## Sc₅Hf₃O₉N₃ (R3̄)
HSE06 hybrid DFT results
calculated minimum vertical gap between the valence and conduction bands: 3.71 eV
calculated band gap with SOC: 3.71 eV
ρ: 6.44 g cm⁻³
energy above the convex hull of competing phases: 16 meV per atom

## ilmenite-type ZnSnO3 (R-3)
HSE06 hybrid DFT results
calculated minimum vertical gap between the valence and conduction bands: 3.50 eV
calculated band gap with SOC: 3.43 eV
ρ: 6.75 g cm⁻³
energy above the convex hull of competing phases: 60 meV per atom
measured: optical gap = 3.7 eV (at an unstated temperature, by optical absorption), band gap = 3.7 eV (powder, optical absorption)

## NaB₃As (P3̄m1)
HSE06 hybrid DFT results
calculated minimum vertical gap between the valence and conduction bands: 3.90 eV

## PtS2 (P-3m1)
HSE06+D3 results
calculated minimum vertical gap between the valence and conduction bands: 1.42 eV
ρ: 8.42 g cm⁻³
energy above the convex hull of competing phases: -47 meV per atom
measured: density = 7.66 g/cm³ (298 K)

## Rb₂CaHgF₆ (P2₁/c)
HSE06 hybrid DFT results
calculated minimum vertical gap between the valence and conduction bands: 5.66 eV
calculated band gap with SOC: 5.21 eV

## MgNbRhZn (F4̄3m)
HSE06 hybrid DFT results
calculated minimum vertical gap between the valence and conduction bands: 0.96 eV
calculated band gap with SOC: 0.95 eV

## Sr₇Ru₂O₁₂ (Pbam)
DFT (PBEsol) results
calculated minimum vertical gap between the valence and conduction bands: 0.86 eV

## Ra₂Ba₂O(O₂)₃ (P4/mmm)
HSE06 hybrid DFT results
calculated minimum vertical gap between the valence and conduction bands: 3.14 eV
calculated band gap with SOC: 2.79 eV
ρ: 6.88 g cm⁻³
energy above the convex hull of competing phases: 22 meV per atom

## LiInI₂ (I4̄2d)
HSE06+D3 results
calculated minimum vertical gap between the valence and conduction bands: 3.27 eV
calculated band gap with SOC: 2.72 eV
ρ: 4.39 g cm⁻³
energy above the convex hull of competing phases: 80 meV per atom

## BeSi2CN2 (Cm)
HSE06 hybrid DFT results
calculated minimum vertical gap between the valence and conduction bands: 3.75 eV
ρ: 3.26 g cm⁻³
energy above the convex hull of competing phases: 49 meV per atom

## TiGeBAsO₈ (P3₁)
HSE06 hybrid DFT results
calculated minimum vertical gap between the valence and conduction bands: 5.48 eV
calculated band gap with SOC: 5.43 eV
ρ: 3.56 g cm⁻³
energy above the convex hull of competing phases: 71 meV per atom

## CuMgBeAlS4 (Pc)
r2SCANh results
calculated minimum vertical gap between the valence and conduction bands: 4.10 eV
ρ: 2.86 g cm⁻³
energy above the convex hull of competing phases: 28 meV per atom